Simulation summary

In the lab, NiScSb (F-43m) shows a band gap of 0.38 eV (Arrhenius fit of resistivity).
Task: estimate the LDA result for half-Heusler NiScSb.
Answer: theoretical band gap 0.29 eV

Task: estimate the r²SCAN result for MoW2C3 (P-6m2).
Answer: theoretical band gap 0.00 eV

Measurements on unstrained CdF2 (Fm-3m) find a band gap of 8.0 eV (approximate).
Q: What does HSE06 give for fluorite CdF2 (+2.25% biaxial strain in the (001) plane)?
A: The theoretical band gap is 5.06 eV.

In experiments on BP (F-43m), the band gap is 2.1 eV.
Task: estimate the r²SCAN result for wurtzite BP.
Answer: theoretical band gap 1.19 eV

Task: estimate the PBE result for antifluorite Rb2S (Fm-3m) (-0.8% biaxial strain in the (001) plane).
Answer: theoretical band gap 2.14 eV

Experimentally, unstrained Mg2Si (Fm-3m) has a band gap of 0.77 eV (extrapolated to 0 K).
Q: What does GW (G0W0 from PBE) give for antifluorite Mg2Si (+1% biaxial strain in the (110) plane)?
A: The theoretical band gap is 0.55 eV.

Q: What does GW (G0W0 from LDA) give for alpha-MgH2 (P42/mnm) (+4.5% shear strain between [001] and [100])?
A: The theoretical band gap is 5.41 eV.

As measured, Ru (P63/mmc) has a band gap of 0 eV (a metal, no gap).
Q: What does PBE+SOC give for hcp Ru?
A: The theoretical band gap is 0.00 eV.

In the lab, BiAgCs2Cl6 (cubic double perovskite, Fm-3m) at ambient pressure shows a band gap of 2.77 eV (powder, optical absorption).
Task: estimate the HSE06@PBE result for BiAgCs2Cl6 double perovskite (at 2 GPa).
Answer: theoretical band gap 2.64 eV

In the lab, CdSe (P63mc) at ambient pressure shows a band gap of 1.7 eV (bulk).
Q: What does PBE give for wurtzite CdSe (at 1 GPa)?
A: The theoretical band gap is 0.56 eV.

Q: What does HSE06@PBE give for antifluorite K2Te?
A: The theoretical band gap is 2.85 eV.

Experimentally, AlP (zincblende, F-43m) has a band gap of 2.45 eV (298 K, indirect).
Q: What does HSE06@PBE give for wurtzite AlP (P63mc)?
A: The theoretical band gap is 2.68 eV.

Task: estimate the PBEsol result for InB2P2As (P3m1).
Answer: theoretical band gap 0.00 eV

Task: estimate the LDA result for α-BeSO4 (+2.4% biaxial strain in the (001) plane).
Answer: theoretical band gap 6.99 eV

When unstrained Sb (amorphous) is measured, the band gap is 0.1 eV.
Q: What does vdW-DF-cx give for rhombohedral Sb (R-3m) (-2% biaxial strain in the (0001) plane)?
A: The theoretical band gap is 0.00 eV.

As measured, Mg3Sb2 (α, P-3m1) at ambient pressure has a band gap of 0.82 eV (298 K).
Task: estimate the GW (G0W0 from PBE) result for Mg3Sb2 (P-3m1) (at 2 GPa).
Answer: theoretical band gap 0.51 eV

Task: estimate the GW (G0W0 from PBE) result for Na2Te (Fm-3m).
Answer: theoretical band gap 3.56 eV

Q: What does WC give for Cu2CaSi2 (I4/mmm)?
A: The theoretical band gap is 0.00 eV.

Task: estimate the LDA result for AgRh (P3m1).
Answer: theoretical band gap 0.00 eV

Measurements on AlTi (phase not stated) find a band gap of 0 eV (metallic, no gap).
Task: estimate the r²SCAN result for AlTi (P-3m1) (4 + 4 superlattice).
Answer: theoretical band gap 0.00 eV

As measured, unstrained ZnTe (F-43m) has a band gap of 2.26 eV (298 K).
Q: What does GW (G0W0 from PBE) give for ZnTe (F-43m) (-3.6% biaxial strain in the (001) plane)?
A: The theoretical band gap is 2.31 eV.

Task: estimate the PBE0 result for Al4AsP3 (P-4m2).
Answer: theoretical band gap 2.84 eV

Q: What does GFN1-xTB (tight binding) give for GeSi7 (R3m)?
A: The theoretical band gap is 0.48 eV.

As measured, BN (F-43m) has a band gap of 6.4 eV (cubic).
Task: estimate the rev-vdW-DF2 result for BN (F-43m).
Answer: theoretical band gap 4.49 eV